According to phonons alone in PBEsol, with the spins held in order, at 300 K, ZrFe4Al (space group F-43m, No. 216) has an electronic mean free path ℓ (300 K, phonon scattering only) of 6.8 nm and a resistivity due to electron-phonon scattering at 300 K of 17.43 uOhm cm.
According to r2SCAN+rVV10, Ba7In3O2 (space group Cmmm) has a computed bandgap energy of 0.00 eV.
According to DFT-r2SCAN, ScHf5N3 (space group C2/m, No. 12) has a G of 95 GPa and a Young's modulus (Y) of 244 GPa.
According to DFT-r2SCAN, Ba2AgScO4 (space group P4/mmm, No. 123) has a net magnetization of 0.00 μB/atom.
According to DFT-r2SCAN, Fe4Zn(11-23) surface (space group R-3m, No. 166) has a work function φ of 4.07 eV.
According to DFT-r2SCAN, Ho5Pt2Te2 (space group Cmcm) (temperature: 300) (remark: without scattering by electrons; metallic, and in good metals electrons carry most of the heat; the lattice part leaves out scattering by electrons, so may be too high) has a LTC in the direction of easiest heat flow at 300 K from the phonon Boltzmann equation at the r2SCAN level of 1.42 W/mK, an isotopically pure average lattice thermal conductivity at 300 K (r2SCAN, BTE) of 1.07 W/mK, a lattice thermal conductivity along the a axis at 300 K from the Boltzmann transport equation with r2SCAN of 1.42 W/mK, a lattice thermal conductivity along the b axis at 300 K (BTE, r2SCAN) of 0.99 W/mK and a c-axis lattice thermal conductivity at 300 K from the Boltzmann transport equation with r2SCAN of 0.80 W/mK.
According to r2SCAN with independent particles and r2SCANh's gap, SrSc2Te4 (space group Pnma) (gap: own, wavelength: 589, thickness: 500) has a polarization-dependent absorption edge shift of 0.14 eV, an α(589 nm) of 7.31 per μm, a maximum theoretical power conversion efficiency (PCE) of a solar absorber layer 500 nm thick of 19.6 % and an electronic contribution to the relative permittivity at the independent-particle level of 8.81.
According to DFT-r2SCAN, AgCuHgGeTe4(1 1 0) surface (space group I-4, No. 82) has a surface energy per unit area of 0.33 J/m2.
At the DFT-r2SCAN level, LiCu8 (space group P-1, No. 2) shows a photon-energy span of the hyperbolic band of 0.00 eV, a C* (CIE L*C*h) of 8, a lightness index L* of 86, an a* (CIE 1976 L*a*b*) of 1, a colour coordinate b* of 8 and a lowest principal plasma energy of 7.01 eV.
At the rev-vdW-DF2 level, SnB2O3F2 (space group P31m) shows a net magnetization of 0.00 μB/atom.
According to DFT-r2SCAN, HoPt (space group Pnma, No. 62) has a mean atomic volume of 21.5 Å³ per atom.
According to DFT-HSE06, Zn2GeS4 (space group I-42m, No. 121) has a computed bandgap energy of 3.62 eV.
According to DFT-r2SCAN, RbLiZn2O3 (space group P42/mnm, No. 136) has a mean atomic volume of 13.0 Å³ per atom. As measured, it has a volume of 13.08 Å³/atom (diffraction).
At the isotropic Eliashberg theory in r2SCAN level, Ni5Si3 (space group P63/mcm, No. 193) shows a Tc (iso. Eliashberg, r2SCAN, incl. any SOC correction) of 0.0 K.
At the r2SCAN+U level, Pb2Mn2CrO9 (space group P-1, No. 2) shows a G of 34 GPa and a Young's modulus (Y) of 88 GPa.
According to r2SCAN with the gap of G₀W₀@r2SCAN, with independent particles, Ba4Zr3O10 (space group I4/mmm, No. 139) (gap: G0W0, wavelength: 633, height: 127) has a max. principal RI (λ = 633 nm) of 2.01.
According to DFT-r2SCAN, Fe5CoGe6 (space group P2/m, No. 10) has a mean atomic volume of 14.5 Å³ per atom.
According to Boltzmann equation in r2SCAN+rVV10, with Zn's mass set to 46.7, ordered Mg0.8Zn0.2S (space group R3m, No. 160) (temperature: 300, mass of: Zn, mass: 46.7) has an average lattice thermal conductivity at 300 K (BTE, r2SCAN) with the atomic mass of one element changed of 20.30 W/mK, a largest eigenvalue of κ_lat (r2SCAN, phonon BTE, T = 300 K, one element's mass altered) of 22.74 W/mK, a smallest principal component of the lattice thermal conductivity tensor at 300 K from the Boltzmann transport equation with r²SCAN and a modified mass for one element of 15.44 W/mK, a ratio of maximum to minimum directional lattice thermal conductivity at 300 K from the Boltzmann transport equation with r2SCAN and an altered atomic mass for one element of 1.47, a κ_lat (avg., isotopically pure, 300 K, r2SCAN-BTE, mass of one element modified) of 21.17 W/mK and a mean fractional linewidth ⟨Γ/ω⟩ at T = 300 K from the phonon BTE (r2SCAN, one element assigned a different mass) of 0.85 %.
At the DFT-r2SCAN level, MgZr3Tc2 (space group P4/mmm) shows a net magnetization of 0.00 μB/atom.
At the DFT-r2SCAN level, Mg7Sn (space group P-6m2) shows a net magnetization of 0.00 μB/atom.
At the perturbation theory (r2SCAN) level, ordered In0.75Al0.25P (space group I-42m, No. 121) (temperature: 900, bands: hse06, carriers: electrons, doping: 19) shows an ε_inf specified in the AMSET settings of 8.9.
According to r2SCAN+U, with HSE06's ε∞, MgMnTi2O6 (space group R3, No. 146) has a highest Γ-point phonon frequency including LO–TO splitting of 791 1/cm and a highest principal index of refraction of 2.22.
According to r2SCAN+U, Cu2CoSiO5 (space group C2/m, No. 12) has a site magnetic moment (max.) of 2.60 Bohr magnetons, a magnetization of 0.00 T and an E(lowest non-FM order) − E(FM) of -10 meV per magnetic atom.
At the r2SCAN0 level, K3Ca2SbO6 (space group C2/m, No. 12) shows a static k value of 9.0.
According to DFT-r2SCAN, Sr2TbRuO6 (space group P21/c, No. 14) has a G of 71 GPa and a Young's modulus (Y) of 185 GPa.
According to r2SCAN+rVV10, Tc2N (space group P63/mmc, No. 194) has a calculated density of 10.50 g/cm3, an energy relative to the most stable decomposition products of -40 meV atom⁻¹, an E_coh of 6.29 eV per atom and a Fermi-level density of states of 0.46 per eV per atom.
According to DFT-r2SCAN, monoclinic zinc diarsenide has an ε∞ of 11.45, a minimum optical phonon frequency at q = 0 of 54 1/cm, a highest Γ-point phonon frequency including LO–TO splitting of 271 1/cm and a mean infrared-active phonon frequency of 150 1/cm.
At the DFT-r2SCAN level, Ti6Re5Sn (space group Immm, No. 71) shows a computed bandgap energy of 0.00 eV.
According to DFT-r2SCAN, gallium arsenate (GaAsO4) (space group C2221, No. 20) has a calculated density of 3.90 g/cm3, an energy relative to the most stable decomposition products of 13 meV atom⁻¹ and an E_coh of 4.48 eV per atom. Experimentally, GaAsO4 (hexagonal, P3121) has a density of 4.2 g/cm³ (calculated from X-ray cell).
According to DFT-HSE06, Sr3Ga4O9 (space group P-1) has a computed smallest direct band-gap energy Eg,dir of 4.70 eV and a computed fundamental gap including spin–orbit effects of 4.64 eV.
According to an optimally tuned hybrid with spin-orbit coupling, AgHgSF (space group Pmma) has a computed bandgap energy of 2.09 eV.
According to strained cells' levels (r2SCAN, without spin-orbit coupling), CdI2-type magnesium bromide has a hole deformation potential of 2.6 eV.